With DFT-PBEsol, we obtain for NiCuAl2 (P4/mmm) (on the lattice of PtCuAl2) a product of resistivity and electron mean free path, averaged over directions of 10.42 10⁻¹⁶ Ω m², a bulk resistivity × MFP, basal plane of 10.77 10⁻¹⁶ Ω m² and a product of resistivity and electron mean free path along the c direction of 9.781 10⁻¹⁶ Ω m².
Calculations on cubic Mg₈SnSi₃ (Pm3̄m) with DFT-PBE yield a transverse wave speed cT in a polycrystalline solid of 3.943 km/s and a Debye temperature from elastic constants of 458.8 K.
Calculations on rhombohedral gallium fluoride with DFT-PBEsol (remark: doubtful) yield a hole effective mass (harmonic mean over directions) of 5.125 m0.
Calculations on zinc-blende indium phosphide (F4̄3m) (under an applied pressure of 2 GPa) with DFT-PBEsol yield a Poisson's ratio from the Hill-averaged bulk and shear moduli of 0.315, a polycrystalline longitudinal sound velocity of 4.917 km/s, a transverse wave speed cT in a polycrystalline solid of 2.556 km/s and a Debye temperature from elastic constants of 292.7 K. In the lab, InP (F-43m) at ambient pressure shows a Poisson's ratio of 0.292 (isotropic average of measured elastic constants), a transverse speed of sound of 3.1 km/s and a Debye temperature of 420 K. In the lab, InP (zincblende, F-43m) at ambient pressure shows a longitudinal speed of sound of 5.13 km/s (300 K).